formula, symmetry, case, experiment, functional, remark, total magnetic moment per atom [Bohr magnetons per atom]
TaCo2Al, "Fm-3m, cubic", -, saturation moment per atom = 0.375 μB, mBEEF, -, 0.50
Pt4Ni, "C2/m, monoclinic", -, -, DFT-r2SCAN, -, 0.34
NbCo2Cu, "Fm-3m, cubic", keeping the NbCo2Al lattice, -, DFT-r2SCAN, -, 0.53
MoRuIrO6, "P3m1, trigonal", -, -, HSE12s, -, 0.16
Hf2VRu, "P4/mmm, tetragonal", -, -, DFT-r2SCAN, not the ground state, 0.70
K2MoBr6, "R-3, rhombohedral", -, -, DFT-r2SCAN, -, 0.22
Mn4Al3Si, "P4/mmm, tetragonal", "(001) plane strained biaxially by +2.25%, remaining dimensions unchanged", -, PBEsol+SOC, -, 0.78
1T-VSe2, -, -, -, HSE12s, -, 0.46
AgMn2InTe4, I-42m, +0.75% biaxial strain in the (001) plane, -, MS0, -, 0.00
Li3RhO4, "Cmmm, orthorhombic", (010) plane strained biaxially by -2%, -, DFT-HSE06, -, 0.00
ScTi, "P-6m2, hexagonal", (3+3) SL, -, DFT-HSE06, -, 0.28
CrTiSi3C5, "P3m1, trigonal", (0001) plane strained biaxially by +1%, -, DFT-HSE06, -, 0.20
CrFe2GaC, "P4/mmm, tetragonal", -, -, DFT-PBEsol, -, 0.55
CoV2S6, "C2/m, monoclinic", keeping the MnV2S6 lattice, -, DFT (LDA), -, 0.05
VF2Cl2, "P2/c, monoclinic", at 4.5 GPa, -, rVV10, -, 0.20
VGeO4, "I-4, tetragonal", "-3% strain along the [001] axis, no transverse cell relaxation", -, DFT-r2SCAN, -, 0.17
IrNiCu, P3m1, on the lattice of CoNiCu, -, WC, -, 0.16
BiCrO3, "R3c, rhombohedral", -, "BiCrO3 (C2/c): saturation moment per atom = 0.01 μB (in a saturating field, approximate weak net moment of antiferromagnet, below 120 K)", DFT-HSE06, -, 0.00
NaRuF6, "R-3, rhombohedral", -, -, AM05, -, 0.38
VAu3, "Pm-3m, cubic", -, -, optB88-vdW, -, 0.86
NbReSe2Te2, "P3m1, trigonal", -, -, optB88-vdW, -, 0.00
Rh2Ni3, "Immm, orthorhombic", -, -, DFT-HSE06, doubtful: the cell isn't fully relaxed, 0.99
Na2Rh, "Fm-3m, cubic", at 4 GPa, -, DFT-r2SCAN, -, 0.00
wolframite-type NiMoO4, -, "(010) plane strained biaxially by +2%, remaining dimensions unchanged", -, DFT-r2SCAN, not the ground state, 0.33
Ca2HfVN4, P2/m, on the lattice of Ca2HfTaN4, -, BEEF-vdW, -, 0.12
Mo3PdSe8, R-3, -, -, DFT-PBEsol, -, 0.30
VPt2Se4Te2, "C2/m, monoclinic", -, -, TPSS, -, 0.18
Mn3MoRu2, "P4/mmm, tetragonal", -, -, PBEsol+SOC, doubtful, 1.23
HfNi3Zn4, "I4/mmm, tetragonal", keeping the HfTi3Zn4 lattice, -, DFT-PBEsol, -, 0.00
EuAgBi, "P6_3mc, hexagonal", -, -, PBEsol+SOC, -, 2.33
WVTe4, "P-6m2, hexagonal", -, -, DFT-HSE06, -, 0.17
FePb2, "Fmmm, orthorhombic", -, -, v2-sregTM, -, 0.00